With HSE, we obtain for AcTh2PS4 in P212121, orthorhombic a calculated smallest valence-to-conduction band separation at the same k-point of 1.37 eV and a calculated band gap in the presence of spin-orbit coupling of 1.32 eV.
Calculations on demicheleite-(Cl) (BiSCl) in Pnma, orthorhombic with HSE yield a calculated smallest valence-to-conduction band separation at the same k-point of 2.66 eV. When it is measured, the band gap is 1.89 eV (SbSI type).
With r2SCANh, we obtain for potassium sodium aluminum phosphide (K2NaAlP2) in Ibam, orthorhombic a calculated smallest valence-to-conduction band separation at the same k-point of 2.87 eV, a mass density of 2.09 g/cm^3 and an energy relative to competing phases of -62 meV/atom. When K2NaAlP2 (phase not stated) is measured, the density is 2.1 g/cm³ (orthorhombic, X-ray density).
With r²SCAN, we obtain for thallium gallium tin selenide (TlGaSnSe4) in P2, monoclinic a calculated smallest valence-to-conduction band separation at the same k-point of 1.06 eV. In the lab, TlGaSnSe4 (cubic, Pa-3) shows a band gap of 1.84 eV.
Calculations on silver tungsten oxide (Ag2WO4) in Fmm2, orthorhombic with HSE yield a calculated smallest valence-to-conduction band separation at the same k-point of 2.47 eV, a mass density of 7.62 g/cm^3 and an energy relative to competing phases of 85 meV/atom. Experiment gives Ag2WO4 (Fd-3m) a band gap of 3.21 eV (powder, diffuse reflectance). Experiment gives Ag2WO4 (high-temperature, Pnn2) a density of 7.88 g/cm³.
With HSE06+D3, we obtain for chalcopyrite AuInTe2 a calculated smallest valence-to-conduction band separation at the same k-point of 0.21 eV, a mass density of 7.44 g/cm^3 and an energy relative to competing phases of 31 meV/atom.
Calculations on strontium iridium chloride (Sr3IrCl3) in Pm-3m, cubic with r²SCAN yield a calculated smallest valence-to-conduction band separation at the same k-point of 1.51 eV.
Calculations on LiCl·H2O in Cmcm, orthorhombic with HSE yield a calculated smallest valence-to-conduction band separation at the same k-point of 7.04 eV.
With HSE, we obtain for sodium selenide (NaSe) in P-6m2, hexagonal a calculated smallest valence-to-conduction band separation at the same k-point of 1.53 eV.
With HSE, we obtain for RbSbTe2 in C2/c a calculated smallest valence-to-conduction band separation at the same k-point of 1.67 eV.
Calculations on CsCoO2 in Cc with r²SCAN yield a calculated smallest valence-to-conduction band separation at the same k-point of 0.61 eV.
With HSE, we obtain for CaBe2P2 in P-3m1 a calculated smallest valence-to-conduction band separation at the same k-point of 2.19 eV.
Calculations on yavapaiite-type BaGe(PO4)2 in C2/m, monoclinic with HSE yield a calculated smallest valence-to-conduction band separation at the same k-point of 6.65 eV, a mass density of 4.20 g/cm^3 and an energy relative to competing phases of -33 meV/atom.
Calculations on Li6SiS4I2 in P21, monoclinic with HSE yield a calculated smallest valence-to-conduction band separation at the same k-point of 4.91 eV.
Calculations on strontium calcium oxide (SrCaO2) in R-3m, rhombohedral with HSE yield a calculated smallest valence-to-conduction band separation at the same k-point of 5.14 eV.
Calculations on half-Heusler LiMgBi in F-43m with HSEsol yield a calculated smallest valence-to-conduction band separation at the same k-point of 0.81 eV, a calculated band gap in the presence of spin-orbit coupling of 0.22 eV, a mass density of 5.29 g/cm^3 and an energy relative to competing phases of 170 meV/atom. When LiMgBi (F-43m) is measured, the band gap is 0.4 eV (antifluorite type).
Calculations on the Zr-Co-Au-Sn compound Zr13Co8Au6Sn13 in R3, rhombohedral with r²SCAN yield a calculated smallest valence-to-conduction band separation at the same k-point of 0.91 eV.
Calculations on cesium gold antimonide (Cs2AuSb) in Cmcm, orthorhombic with HSE yield a calculated smallest valence-to-conduction band separation at the same k-point of 1.85 eV.
Calculations on potassium tin chloride (KSn2Cl5) in I4/mcm, tetragonal with HSE yield a calculated smallest valence-to-conduction band separation at the same k-point of 3.84 eV and a calculated band gap in the presence of spin-orbit coupling of 3.68 eV.
Calculations on radium yttrium protactinium oxide (Ra2YPaO6) in I4/m, tetragonal with HSE yield a calculated smallest valence-to-conduction band separation at the same k-point of 5.60 eV and a mass density of 8.40 g/cm^3.
With r2SCAN+U, we obtain for V2OF3 in P21, monoclinic a calculated smallest valence-to-conduction band separation at the same k-point of 0.20 eV.
Calculations on K6Si2OS6 in P21/c with r2SCAN+rVV10 yield a calculated smallest valence-to-conduction band separation at the same k-point of 3.84 eV.
With HSE, we obtain for terbium oxide (Tb2O3) in P6322, hexagonal (remark: 4f levels left out) a calculated smallest valence-to-conduction band separation at the same k-point of 4.20 eV. Experiment gives Tb2O3 (Ia-3) a band gap of 3.7 eV.
With r²SCAN, we obtain for CoBrCl in Pmn21, orthorhombic a calculated smallest valence-to-conduction band separation at the same k-point of 1.47 eV.